Task: estimate the r2SCAN+D3(BJ) result for LaAuO3 (space group R-3c).
Answer: volume 13.8 Å3/atom
As measured, LaAuO3 (Pbcm) has a volume of 15.02 Å³/atom (diffraction).

Q: What does DFT-PBEsol give for strontium carbide-II (space group C2/c)?
A: The bulk modulus is 48 GPa.